{"formula": "Ac3Al5O12", "sg": "Ia-3d, No. 230", "xc": "HSE06", "formation enthalpy [eV atom⁻¹]": -3.23}
{"formula": "scheelite-type PbWO4", "xc": "r²SCAN+rVV10", "formation enthalpy [eV atom⁻¹]": -2.11, "observed": "formation enthalpy -1121 kJ/mol, or -1.937 eV/atom (298 K, Kubaschewski's thermochemical tables)"}